Relaxed structures from a DFT study of Au on Mg's site in MgAl2O4 (Fd-3m)

They can include metastable forms and reference structures, such as a clean host or a free molecule. Learned potentials proposed many of the starting structures, and made any amorphous part.

A periodic cell (Al24AuMg11O48, charge +1), relaxed in r2SCAN:
84
Lattice="-8.0847 -4.0424 4.0424 -4.0424 4.0424 8.0847 -4.0424 8.0847 -4.0424" pbc="T T T"
Al -4.025 6.087 -2.028
O -5.934 6.203 -1.917
Al -2.13 2 -0.051
O -9.957 3.983 -0.141
O -4.131 6.208 -0.121
O -5.945 7.999 -0.105
Al -8.046 4.074 0.003
Al -6.037 6.088 -0.005
O -3.977 1.893 0.098
O -6.147 4.176 0.102
O -7.949 5.975 0.134
Mg -7.075 1.01 0.99
Au -11.11 5.507 1.005
Mg -7.063 9.109 1.021
O -3.946 0.094 1.903
O -10.208 1.936 1.909
O -2.146 1.908 1.875
O -7.924 4.159 1.92
O -6.118 5.96 1.911
Al -2.044 0.015 2.013
Al -4.057 1.996 2.012
Al -6.038 4.029 2.007
O -8.199 -0.123 2.116
O -5.958 2.106 2.13
O -4.146 3.903 2.111
Al -7.965 6.061 2.062
O -8.182 7.975 2.139
Al -10.063 8.145 2.053
O -12.259 3.98 2.16
O -9.809 6.075 2.308
Mg -5.046 -1.042 3.015
Mg -9.098 3.073 3.02
Mg -5.045 7.101 3.033
O -8.372 -2.026 3.742
O -10 -0.124 3.917
O -4.159 2.1 3.921
O -5.943 3.916 3.916
O -9.979 7.974 3.935
Al -8.121 0.058 3.995
Al -6.06 2.024 4.028
Al -4.034 4.014 4.012
O -8.132 6.21 3.985
O -7.973 1.912 4.144
Al -12.115 4.072 4.071
Al -8.06 8.106 4.058
O -6.16 8.229 4.144
O -6.198 0.032 4.171
O -10.199 4.159 4.193
O -11.983 5.975 4.168
Al -10.056 6.061 4.152
O -7.965 10.023 4.152
Mg -11.126 1.008 5.042
Mg -7.071 5.01 5.045
Mg -11.097 9.108 5.054
O -7.944 0.028 5.917
O -6.172 1.913 5.944
O -3.94 4.139 5.903
O -12.014 4.176 5.971
O -10.206 5.96 5.999
Al -6.075 8.099 6.042
O -7.973 8.228 5.958
Al -8.088 2.025 6.056
Al -10.109 4.028 6.079
Al -12.122 6.088 6.08
O -6.005 6.201 6.11
O -9.986 2.105 6.159
O -8.199 3.916 6.173
O -14.034 6.205 6.184
O -12.222 7.998 6.173
Mg -9.102 -1.043 7.071
Mg -5.04 3.062 7.077
Mg -9.083 7.1 7.072
O -8.196 2.099 7.957
O -10.006 3.903 7.971
O -12.24 6.21 7.986
O -12.019 1.894 8.139
Al -10.104 1.996 8.06
Al -8.105 4.013 8.081
Al -14.146 6.087 8.093
O -10.212 0.094 8.171
O -6.214 4.139 8.176
O -10.242 1.909 9.971
Al -12.168 2.001 9.985
Al -10.104 0.016 10.073

A periodic cell (Al24AuMg11O48, charge +1, atomic moments summing to 1.8 μB), relaxed in r2SCAN with forces of up to 0.11 eV/Å left:
84
Lattice="-8.0847 -4.0424 4.0424 -4.0424 4.0424 8.0847 -4.0424 8.0847 -4.0424" pbc="T T T"
Al -4.029 6.046 -2.026
O -5.94 6.194 -1.914
O -9.961 3.921 -0.143
O -4.135 6.203 -0.118
O -5.932 7.999 -0.12
Al -2.103 2.018 -0.046
Al -8.032 4.066 0.009
Al -6.043 6.085 -0.004
O -3.964 1.898 0.103
O -6.147 4.174 0.104
O -7.957 5.971 0.126
Mg -7.07 1.015 0.998
Au -11.11 5.237 1.006
Mg -7.064 9.11 1.007
O -3.947 0.1 1.906
O -10.21 1.926 1.906
O -2.135 1.907 1.881
O -7.944 4.168 1.915
O -6.129 5.963 1.905
Al -2.062 0.01 2.005
Al -4.053 2.011 2.014
Al -6.042 4.036 2.016
O -8.201 -0.108 2.109
O -5.955 2.124 2.124
O -4.144 3.918 2.112
Al -7.993 6.077 2.057
O -8.173 7.989 2.138
O -12.26 3.921 2.156
O -9.852 6.181 2.266
Mg -5.06 -1.028 3.026
Mg -9.096 3.06 3.021
Mg -5.043 7.089 3.035
O -8.331 -1.918 3.785
O -10.008 -0.108 3.916
O -4.151 2.115 3.919
O -5.944 3.924 3.918
O -9.978 7.989 3.944
Al -8.102 0.036 4.014
Al -6.06 2.02 4.03
Al -4.039 4.024 4.016
O -8.142 6.203 3.975
Al -8.067 8.098 4.05
O -7.975 1.917 4.142
Al -12.108 4.066 4.086
Al -10.06 6.077 4.124
O -6.161 8.212 4.144
O -6.185 0.08 4.159
O -10.201 4.168 4.173
O -11.991 5.971 4.16
O -7.964 10.012 4.153
Mg -11.118 1.015 5.047
Mg -7.071 5.017 5.047
Mg -11.11 9.11 5.054
O -7.958 0.08 5.931
O -6.17 1.918 5.947
O -3.936 4.149 5.921
O -12.013 4.174 5.97
O -10.211 5.963 5.988
Al -6.067 8.091 6.05
O -7.972 8.212 5.956
Al -6.04 0.041 6.077
Al -8.086 2.02 6.056
Al -10.1 4.036 6.075
Al -12.12 6.085 6.074
O -5.996 6.194 6.121
O -9.992 2.124 6.162
O -8.198 3.923 6.174
O -14.031 6.194 6.176
O -12.237 7.999 6.185
Mg -9.091 -1.028 7.057
Mg -5.043 3.05 7.074
Mg -9.082 7.089 7.074
O -8.198 2.115 7.966
O -10.004 3.917 7.973
O -12.235 6.203 7.981
Al -10.103 2.011 8.064
Al -8.101 4.024 8.078
Al -14.143 6.046 8.087
O -10.211 0.099 8.17
O -12.013 1.898 8.153
O -6.196 4.149 8.181
O -10.236 1.906 9.982
Al -12.163 2.018 10.014
Al -10.112 0.009 10.054

A periodic cell (Al24AuMg11O48, charge +3), relaxed in r2SCAN with forces of up to 0.16 eV/Å left:
84
Lattice="-8.0847 -4.0424 4.0424 -4.0424 4.0424 8.0847 -4.0424 8.0847 -4.0424" pbc="T T T"
Al -4.042 5.895 -1.956
O -5.935 6.141 -1.879
Al -5.989 7.994 -1.919
Al -1.936 2.094 -0.093
O -5.934 7.952 -0.068
O -10.221 4.009 -0.031
Al -8.099 4.07 0.024
Al -6.069 6.02 0.036
O -4.173 6.099 -0.026
O -6.195 4.12 0.117
O -7.997 5.952 0.1
O -1.453 0.202 0.213
O -3.756 1.853 0.175
Mg -7.162 1.07 0.962
Au -11.723 5.048 1.013
Mg -7.096 9.065 1.024
O -3.771 0.152 1.88
O -10.249 1.841 1.916
O -8.024 4.154 1.899
O -6.205 5.93 1.917
O -8.23 -0.073 2.046
Al -4.189 2.012 2.018
Al -6.094 4.045 2.009
Al -8.101 6.027 1.989
O -10.219 6.091 2.045
O -5.991 2.125 2.087
O -4.108 3.866 2.077
O -8.291 7.91 2.093
O -12.088 3.711 2.36
Mg -5.062 -0.999 3.016
Mg -9.186 3.064 3.005
Mg -5.094 7.046 3.027
O -8.029 -1.703 3.709
O -9.964 -0.108 3.912
O -4.107 2.114 3.871
O -5.921 3.941 3.886
O -8.301 6.121 3.872
O -10.087 7.914 3.885
Al -8.064 0.16 3.963
Al -6.066 2.067 4.028
Al -4.009 4.044 3.979
Al -8.149 8.022 4.028
O -6.161 0.188 4.1
O -7.973 2.014 4.123
Al -10.172 6.032 4.121
O -6.242 8.141 4.12
Al -12.119 3.986 4.214
O -10.227 4.148 4.242
O -12.048 5.919 4.242
O -8.034 9.91 4.191
Mg -7.082 5.052 4.996
Mg -11.045 1.005 5.093
Mg -11.121 9.076 5.088
O -9.525 -2.234 5.861
O -7.973 0.195 5.889
O -6.156 1.957 5.925
O -3.921 4.193 5.872
Al -6.113 0.048 6.009
Al -8.054 2.093 6.049
O -10.25 5.975 6.034
O -7.995 8.087 5.958
Al -6.073 8.054 6.016
Al -10.114 4.073 6.11
O -12.038 4.167 6.056
Al -12.186 6.079 6.121
O -5.924 6.151 6.136
O -9.946 2.181 6.188
O -8.146 4.004 6.245
O -14.135 6.216 6.221
O -12.325 8.003 6.226
Mg -4.905 2.953 6.967
Mg -9.067 7.026 7.149
Mg -8.918 -0.909 7.153
O -8.127 2.193 7.994
O -10.013 3.978 8.014
O -12.371 6.248 8.006
O -10.184 0.12 8.144
O -11.986 1.909 8.101
Al -10.084 2.022 8.05
Al -8.21 4.046 8.104
Al -14.242 6.007 8.111
O -10.188 1.938 9.921
Al -12.093 2.066 9.943
Al -10.148 0.036 10.052

A periodic cell (Al24AuMg11O48, charge -1), relaxed in r2SCAN with forces of up to 0.23 eV/Å left:
84
Lattice="-8.0847 -4.0424 4.0424 -4.0424 4.0424 8.0847 -4.0424 8.0847 -4.0424" pbc="T T T"
Al -4.059 6.042 -2.007
Al -6.1 8.057 -1.996
O -5.996 6.133 -1.887
O -9.875 3.813 -0.241
O -4.174 6.134 -0.068
O -5.994 7.95 -0.069
Al -2.051 2.035 -0.019
Al -8.06 4.021 -0.018
Al -6.071 6.052 0.011
O -3.954 1.903 0.112
O -6.165 4.135 0.118
O -7.966 5.937 0.124
Mg -7.049 1.01 1.001
Au -11.117 5.073 1.012
Mg -7.081 9.105 1
O -3.968 0.088 1.928
O -10.224 1.905 1.899
O -2.16 1.898 1.908
O -7.956 4.15 1.911
O -6.165 5.943 1.926
Al -4.053 2.008 2.026
Al -6.063 4.037 2.022
Al -8.057 6.077 2.04
Al -10.081 8.124 2.041
O -8.207 -0.072 2.083
O -5.953 2.13 2.132
O -4.154 3.922 2.129
O -8.155 8.016 2.149
O -12.364 3.81 2.249
O -9.868 6.302 2.253
Mg -9.135 3.066 2.988
Mg -5.055 7.078 3.031
Mg -5.101 -1.062 3.08
O -8.321 -1.787 3.8
O -10.038 -0.072 3.915
O -4.156 2.131 3.927
O -5.947 3.933 3.929
Al -8.105 0.036 4.018
Al -6.065 2.034 4.044
Al -4.031 4.032 4.029
O -8.154 6.193 3.969
O -9.974 8.016 3.967
Al -8.076 8.097 4.047
O -7.983 1.944 4.139
Al -12.14 4.02 4.063
Al -10.082 6.078 4.064
O -6.167 8.197 4.146
O -6.18 0.141 4.156
O -10.212 4.15 4.167
O -11.998 5.936 4.158
O -7.966 9.994 4.157
Mg -7.075 5.033 5.048
Mg -11.123 9.104 5.041
Mg -11.121 1.01 5.073
O -7.965 0.141 5.942
O -3.919 4.152 5.921
O -6.16 1.948 5.962
O -12.005 4.135 5.958
O -10.197 5.943 5.958
Al -14.12 8.059 6.022
O -7.977 8.196 5.956
Al -8.078 2.033 6.057
Al -10.1 4.036 6.06
O -14.01 6.134 6.127
Al -12.112 6.051 6.052
O -5.992 6.188 6.13
O -12.192 7.95 6.129
Al -6.07 8.094 6.053
O -9.99 2.13 6.169
O -8.194 3.932 6.176
Mg -9.041 -1.063 7.02
Mg -5.01 3.079 7.112
Mg -9.093 7.078 7.067
O -12.191 6.135 7.949
O -8.194 2.13 7.966
O -9.993 3.921 7.968
Al -10.096 2.007 8.069
Al -8.094 4.032 8.091
Al -14.13 6.044 8.063
O -10.194 0.087 8.154
O -12.009 1.903 8.169
O -6.201 4.153 8.203
O -10.214 1.898 9.962
Al -12.14 2.035 10.071

A periodic cell (Al24AuMg11O48, charge -3), relaxed in r2SCAN with forces of up to 0.11 eV/Å left:
84
Lattice="-8.0847 -4.0424 4.0424 -4.0424 4.0424 8.0847 -4.0424 8.0847 -4.0424" pbc="T T T"
Al -4.056 6.05 -2.01
Al -6.119 8.052 -1.981
O -6.01 6.114 -1.877
Al -2.047 2.038 -0.011
Al -8.051 4.027 -0.023
Al -6.062 6.057 0.014
O -4.177 6.121 -0.042
O -6.012 7.946 -0.042
O -3.969 1.906 0.117
O -6.151 4.135 0.12
O -7.928 5.938 0.127
Mg -7.032 1.017 1.005
Au -11.121 5.057 0.995
Mg -7.09 9.125 0.988
O -10.221 1.878 1.894
O -2.208 1.895 1.916
O -7.916 4.155 1.911
O -6.155 5.949 1.934
O -4.008 0.07 1.952
Al -4.069 1.998 2.032
Al -6.053 4.049 2.02
Al -8.061 6.087 2.037
O -8.21 -0.046 2.055
O -5.952 2.147 2.133
O -4.154 3.928 2.124
O -8.132 8.045 2.155
O -12.421 3.77 2.305
O -9.824 6.371 2.293
Mg -9.195 3.134 2.921
Mg -5.052 7.089 3.028
Mg -5.184 -1.132 3.161
O -8.371 -1.71 3.748
O -10.063 -0.044 3.907
O -4.164 2.147 3.921
O -5.934 3.952 3.92
Al -8.106 0.065 4.012
Al -4.008 4.036 4.01
O -8.132 6.202 3.985
O -9.962 8.046 3.985
Al -8.07 8.099 4.046
O -7.996 1.997 4.121
Al -6.069 2.068 4.053
Al -12.139 4.027 4.065
Al -10.08 6.088 4.056
O -6.159 8.195 4.142
O -6.179 0.208 4.157
O -10.206 4.156 4.2
O -11.989 5.938 4.188
O -7.957 9.968 4.158
Mg -7.073 5.026 5.044
Mg -11.129 9.125 5.027
Mg -11.113 1.018 5.086
O -7.961 0.206 5.938
O -3.904 4.152 5.869
O -6.137 2.004 5.979
Al -8.063 2.068 6.048
O -11.995 4.135 5.966
O -10.182 5.949 5.962
Al -14.099 8.053 5.998
Al -6.068 8.091 6.049
O -7.975 8.195 5.957
Al -6.03 0.069 6.087
Al -10.096 4.049 6.064
O -13.992 6.114 6.105
Al -12.101 6.056 6.054
O -6.01 6.193 6.108
O -12.157 7.945 6.104
O -9.984 2.147 6.166
O -8.196 3.951 6.181
Mg -8.959 -1.13 6.934
Mg -9.088 7.088 7.065
Mg -4.931 3.167 7.187
O -13.853 7.81 7.778
O -12.157 6.119 7.939
Al -10.086 1.998 8.049
O -8.197 2.146 7.953
O -9.995 3.927 7.963
O -10.164 0.069 8.109
O -12.001 1.907 8.147
Al -8.109 4.035 8.107
Al -14.125 6.049 8.059
O -6.249 4.153 8.214
O -10.2 1.896 9.909
Al -12.128 2.037 10.072

A periodic cell (Al24AuMg11O48, charge -2, atomic moments summing to 0.6 μB), relaxed in r2SCAN with forces of up to 0.31 eV/Å left:
84
Lattice="-8.0847 -4.0424 4.0424 -4.0424 4.0424 8.0847 -4.0424 8.0847 -4.0424" pbc="T T T"
Al -4.059 6.043 -2.007
Al -6.111 8.051 -1.988
O -6.007 6.118 -1.88
O -9.837 3.78 -0.28
O -4.178 6.121 -0.051
O -6.007 7.943 -0.052
Al -2.051 2.032 -0.013
Al -8.058 4.02 -0.019
Al -6.068 6.05 0.014
O -3.966 1.901 0.116
O -6.159 4.13 0.12
O -7.945 5.933 0.127
Mg -7.041 1.01 1.004
Au -11.123 5.056 1
Mg -7.088 9.112 0.995
O -3.993 0.072 1.944
O -10.224 1.885 1.898
O -2.189 1.893 1.914
O -7.935 4.149 1.912
O -6.162 5.942 1.932
Al -4.062 1.997 2.03
Al -6.061 4.039 2.022
Al -8.063 6.078 2.039
O -8.21 -0.062 2.069
O -5.953 2.135 2.134
O -4.157 3.92 2.128
O -8.143 8.028 2.153
O -12.402 3.78 2.285
O -9.843 6.339 2.279
Mg -9.169 3.098 2.953
Mg -5.057 7.08 3.03
Mg -5.144 -1.102 3.124
O -8.355 -1.743 3.768
O -10.054 -0.062 3.913
O -4.163 2.135 3.925
O -5.941 3.939 3.926
Al -8.107 0.048 4.016
Al -4.02 4.03 4.021
O -8.143 6.194 3.98
O -9.97 8.028 3.979
Al -8.075 8.094 4.047
O -7.992 1.971 4.13
Al -6.07 2.048 4.051
Al -12.141 4.02 4.065
Al -10.083 6.078 4.06
O -6.164 8.192 4.144
O -6.181 0.174 4.158
O -10.21 4.148 4.187
O -11.995 5.933 4.177
O -7.963 9.973 4.159
Mg -7.076 5.025 5.047
Mg -11.128 9.112 5.035
Mg -11.118 1.01 5.081
O -7.965 0.174 5.941
O -3.912 4.148 5.893
O -6.148 1.975 5.974
O -12.003 4.13 5.963
O -10.191 5.942 5.961
Al -14.11 8.051 6.011
O -7.978 8.192 5.958
Al -6.036 0.049 6.086
Al -8.072 2.048 6.053
Al -10.101 4.039 6.062
Al -12.108 6.05 6.054
O -14.002 6.119 6.116
O -6.003 6.187 6.12
O -12.175 7.943 6.116
Al -6.071 8.09 6.052
O -9.988 2.135 6.169
O -8.197 3.938 6.182
Mg -8.999 -1.102 6.978
Mg -9.092 7.08 7.066
Mg -4.97 3.12 7.152
O -12.173 6.121 7.944
O -8.198 2.135 7.96
O -9.995 3.92 7.966
O -10.178 0.072 8.129
Al -10.093 1.997 8.06
Al -8.102 4.03 8.102
Al -14.129 6.043 8.063
O -12.007 1.902 8.157
O -6.229 4.148 8.21
O -10.208 1.893 9.934
Al -12.136 2.032 10.071

A periodic cell (Al24AuMg11O48, atomic moments summing to 0.9 μB), relaxed in r2SCAN with forces of up to 0.11 eV/Å left:
84
Lattice="-8.0847 -4.0424 4.0424 -4.0424 4.0424 8.0847 -4.0424 8.0847 -4.0424" pbc="T T T"
Al -4.035 6.09 -2.022
O -5.959 6.183 -1.904
O -9.928 3.916 -0.177
O -4.148 6.185 -0.1
O -5.962 7.987 -0.092
Al -2.108 2.022 -0.049
Al -8.06 4.059 -0.005
Al -6.05 6.08 0.001
O -3.969 1.902 0.101
O -6.156 4.167 0.11
O -7.956 5.969 0.133
Mg -7.064 1.015 0.993
Au -11.112 5.409 1.005
Mg -7.066 9.113 1.013
O -3.95 0.098 1.911
O -10.211 1.936 1.907
O -2.15 1.913 1.884
O -7.936 4.162 1.919
O -6.132 5.958 1.919
Al -2.038 0.006 2.023
Al -4.053 2.007 2.017
Al -6.045 4.035 2.013
Al -10.068 8.128 2.049
O -8.204 -0.096 2.099
O -5.954 2.12 2.127
O -4.147 3.916 2.117
Al -7.99 6.076 2.062
O -8.166 7.999 2.145
O -12.294 3.916 2.189
O -9.813 6.176 2.303
Mg -5.067 -1.039 3.04
Mg -9.104 3.07 3.013
Mg -5.047 7.103 3.032
O -8.369 -1.922 3.748
O -10.018 -0.096 3.912
O -4.154 2.116 3.922
O -5.944 3.923 3.921
Al -8.115 0.039 4.002
Al -6.061 2.024 4.033
Al -4.033 4.023 4.017
O -8.127 6.218 3.989
O -9.972 7.999 3.95
O -7.976 1.923 4.141
Al -12.121 4.059 4.057
Al -10.055 6.075 4.127
Al -8.061 8.115 4.056
O -6.158 8.234 4.141
O -6.188 0.095 4.163
O -10.197 4.162 4.181
O -11.983 5.969 4.161
O -7.966 10.024 4.151
Mg -7.072 5.02 5.045
Mg -11.124 1.015 5.052
Mg -11.104 9.113 5.05
O -7.954 0.095 5.929
O -3.935 4.151 5.91
O -6.166 1.926 5.951
O -12.007 4.166 5.961
O -10.197 5.958 5.985
Al -6.075 8.11 6.042
O -7.976 8.234 5.958
Al -8.083 2.024 6.056
Al -10.103 4.034 6.071
Al -12.116 6.08 6.067
O -6.011 6.21 6.105
O -9.989 2.12 6.163
O -8.195 3.923 6.173
O -14.021 6.183 6.159
O -12.208 7.987 6.155
Mg -9.076 -1.04 7.05
Mg -5.033 3.069 7.083
Mg -9.085 7.103 7.069
O -8.195 2.116 7.963
O -10 3.916 7.97
O -12.216 6.185 7.969
O -12.015 1.902 8.148
Al -10.099 2.007 8.064
Al -8.099 4.023 8.084
Al -14.138 6.09 8.083
O -10.205 0.098 8.167
O -6.207 4.152 8.181
O -10.232 1.912 9.967
Al -12.166 2.022 10.009
Al -10.093 0.006 10.079

A periodic cell (Al24AuMg11O48, charge +2, atomic moments summing to 0.9 μB), relaxed in r2SCAN with forces of up to 0.23 eV/Å left:
84
Lattice="-8.0847 -4.0424 4.0424 -4.0424 4.0424 8.0847 -4.0424 8.0847 -4.0424" pbc="T T T"
Al -4.033 5.913 -1.953
Al -6.044 7.99 -1.991
O -5.942 6.136 -1.88
Al -1.991 2.022 -0.097
O -5.924 7.968 -0.099
O -10.139 4.003 -0.039
Al -8.107 4.078 0.031
Al -6.068 6.04 0.032
O -4.171 6.101 -0.024
O -6.202 4.138 0.127
O -7.99 5.969 0.111
O -3.833 1.925 0.196
Mg -7.121 1.039 0.945
Au -11.638 5.019 0.984
Mg -7.083 9.087 1.008
O -1.395 1.721 1.731
O -3.845 0.177 1.947
O -10.231 1.847 1.925
O -8.017 4.175 1.916
O -6.192 5.949 1.922
O -8.217 -0.077 2.043
Al -4.239 2.007 2.014
Al -6.099 4.058 2.02
Al -8.086 6.058 2.008
O -6.033 2.141 2.109
O -4.129 3.876 2.098
O -8.245 7.958 2.114
O -10.052 6.2 2.153
O -12.092 3.701 2.325
Mg -5.071 -1.002 3.02
Mg -9.165 3.061 3.012
Mg -5.076 7.063 3.03
O -8.036 -1.748 3.694
O -9.96 -0.142 3.918
O -4.128 2.124 3.878
O -5.931 3.945 3.902
O -8.253 6.16 3.906
O -10.042 7.955 3.915
Al -8.064 0.115 3.971
Al -6.08 2.061 4.039
Al -4.016 4.037 3.996
Al -8.122 8.06 4.036
O -6.163 0.171 4.115
O -7.985 1.979 4.129
Al -10.139 6.054 4.126
O -6.221 8.168 4.127
Al -12.109 3.995 4.181
O -10.216 4.161 4.226
O -12.027 5.933 4.22
O -8.018 9.966 4.192
Mg -7.081 5.051 5.009
Mg -11.058 0.982 5.083
Mg -11.13 9.078 5.082
O -7.964 0.159 5.9
O -6.166 1.951 5.924
O -3.929 4.178 5.907
Al -6.088 0.065 6.03
Al -8.071 2.065 6.048
O -12.019 4.17 6.038
O -10.238 5.98 6.027
O -7.982 8.112 5.963
Al -6.058 8.058 6.027
Al -10.084 4.07 6.112
Al -12.165 6.082 6.112
O -5.927 6.156 6.129
O -9.965 2.16 6.177
O -8.165 3.976 6.197
O -14.101 6.208 6.212
O -12.304 8.001 6.223
Mg -5.013 3.011 7.032
Mg -8.965 -0.965 7.105
Mg -9.082 7.053 7.143
O -8.153 2.14 7.974
O -9.941 3.966 8.008
O -12.332 6.237 8.005
O -10.195 0.093 8.146
O -11.981 1.907 8.113
Al -10.059 2.025 8.053
Al -8.034 4.028 8.084
Al -14.213 6.031 8.11
O -6.114 4.123 8.182
O -10.184 1.921 9.925
Al -12.088 2.059 9.951
Al -10.137 0.023 10.061

A periodic cell (Al24AuMg11O48, charge +1), relaxed in r2SCAN with forces of up to 0.33 eV/Å left:
84
Lattice="-8.0847 -4.0424 4.0424 -4.0424 4.0424 8.0847 -4.0424 8.0847 -4.0424" pbc="T T T"
Al -6.053 7.989 -2
Al -4.029 5.927 -1.949
O -5.95 6.137 -1.874
Al -2.002 2.011 -0.096
O -10.129 3.981 -0.071
O -5.93 7.972 -0.101
Al -8.121 4.085 0.032
Al -6.075 6.046 0.04
O -4.176 6.104 -0.018
O -6.203 4.139 0.126
O -7.988 5.973 0.114
O -3.856 1.926 0.185
Mg -7.118 1.042 0.943
Au -11.685 4.986 0.963
Mg -7.074 9.095 1.007
O -1.476 1.718 1.722
O -3.868 0.168 1.945
O -10.219 1.858 1.935
O -8.011 4.175 1.918
O -6.203 5.951 1.926
O -8.209 -0.073 2.045
Al -4.237 2.004 2.008
Al -6.109 4.063 2.021
Al -8.133 6.08 2.034
O -6.032 2.141 2.113
O -4.133 3.875 2.096
O -8.196 8 2.14
O -9.99 6.23 2.183
O -12.11 3.698 2.323
Mg -5.081 -1.014 3.031
Mg -9.158 3.071 3.015
Mg -5.085 7.069 3.027
O -8.043 -1.752 3.686
O -9.958 -0.143 3.923
O -4.126 2.121 3.874
O -5.931 3.936 3.905
Al -8.054 0.098 3.983
Al -4.018 4.031 3.993
O -8.202 6.18 3.952
O -10.011 7.995 3.959
Al -8.105 8.07 4.048
O -6.157 0.17 4.121
O -7.984 1.97 4.131
Al -6.076 2.049 4.05
Al -10.113 6.075 4.06
O -6.196 8.187 4.142
Al -12.106 4.006 4.164
O -10.213 4.162 4.219
O -12.021 5.939 4.209
O -8.002 9.974 4.204
Mg -7.072 5.041 5.022
Mg -11.065 0.979 5.078
Mg -11.131 9.085 5.082
O -7.958 0.152 5.908
O -6.159 1.937 5.934
O -3.931 4.17 5.898
O -12.02 4.168 6.026
O -10.232 5.978 6.006
O -7.965 8.13 5.984
Al -6.049 8.068 6.034
Al -6.059 0.009 6.059
Al -8.064 2.05 6.05
Al -10.086 4.072 6.094
Al -12.149 6.086 6.098
O -5.928 6.157 6.13
O -9.969 2.153 6.169
O -8.176 3.963 6.189
O -14.082 6.201 6.199
O -12.296 8.004 6.215
Mg -8.973 -0.986 7.084
Mg -5.011 3.016 7.056
Mg -9.091 7.06 7.124
Al -10.067 2.017 8.044
O -8.171 2.131 7.972
O -9.955 3.96 7.997
O -12.316 6.237 7.996
O -10.198 0.086 8.142
O -11.988 1.904 8.112
Al -8.053 4.022 8.076
Al -14.203 6.05 8.109
O -6.18 4.103 8.165
O -10.188 1.917 9.918
Al -12.092 2.058 9.956
Al -10.134 0.014 10.071

A periodic cell (Al24AuMg11O48, charge +3), relaxed in r2SCAN with forces of up to 0.18 eV/Å left:
84
Lattice="-8.0847 -4.0424 4.0424 -4.0424 4.0424 8.0847 -4.0424 8.0847 -4.0424" pbc="T T T"
Al -4.033 5.905 -1.957
Al -6.031 7.996 -1.968
O -5.93 6.141 -1.883
Al -1.987 2.043 -0.09
O -5.922 7.969 -0.09
O -10.146 4.017 -0.031
Al -8.098 4.074 0.026
Al -6.066 6.036 0.03
O -4.168 6.1 -0.031
O -6.199 4.136 0.121
O -7.991 5.967 0.105
O -3.812 1.915 0.202
Mg -7.124 1.04 0.947
Au -11.607 5.055 1.022
Mg -7.092 9.083 1.011
O -3.82 0.181 1.942
O -10.24 1.837 1.916
O -8.02 4.171 1.908
O -6.195 5.949 1.917
O -8.222 -0.078 2.043
Al -4.238 2.01 2.018
Al -6.095 4.058 2.017
Al -8.077 6.041 1.993
O -6.03 2.143 2.106
O -4.129 3.876 2.092
O -10.14 6.139 2.114
O -8.28 7.929 2.098
O -12.071 3.713 2.337
Mg -5.063 -0.994 3.011
Mg -9.171 3.058 3.008
Mg -5.073 7.053 3.029
O -8.018 -1.744 3.7
O -9.962 -0.136 3.919
O -4.131 2.122 3.879
O -5.929 3.951 3.898
O -8.283 6.143 3.88
O -10.064 7.93 3.887
Al -8.074 0.134 3.963
Al -6.084 2.07 4.032
Al -4.015 4.042 3.991
Al -8.136 8.046 4.029
O -6.169 0.171 4.108
O -7.986 1.989 4.125
Al -10.156 6.037 4.146
O -6.238 8.147 4.119
Al -12.113 3.991 4.201
O -10.218 4.156 4.235
O -12.036 5.929 4.231
O -8.029 9.954 4.184
Mg -7.082 5.054 5.004
Mg -11.051 0.988 5.092
Mg -11.127 9.077 5.084
O -9.452 -2.301 5.791
O -7.972 0.166 5.891
O -6.168 1.952 5.918
O -3.925 4.186 5.906
Al -6.108 0.077 6.012
Al -8.071 2.075 6.044
O -10.239 5.98 6.034
Al -6.062 8.047 6.024
O -7.992 8.098 5.95
Al -10.083 4.07 6.124
O -12.02 4.172 6.051
Al -12.17 6.079 6.12
O -5.918 6.15 6.137
O -9.957 2.169 6.183
O -8.153 3.986 6.21
O -14.115 6.215 6.224
O -12.31 7.997 6.223
Mg -5.005 3.006 7.012
Mg -8.954 -0.943 7.124
Mg -9.074 7.044 7.154
O -8.138 2.151 7.976
O -9.935 3.971 8.016
O -12.347 6.236 8.009
O -10.194 0.1 8.146
O -11.978 1.908 8.112
Al -10.057 2.031 8.055
Al -8.036 4.031 8.09
Al -14.221 6.01 8.11
O -6.03 4.149 8.211
O -10.178 1.927 9.925
Al -12.08 2.062 9.945
Al -10.139 0.032 10.047
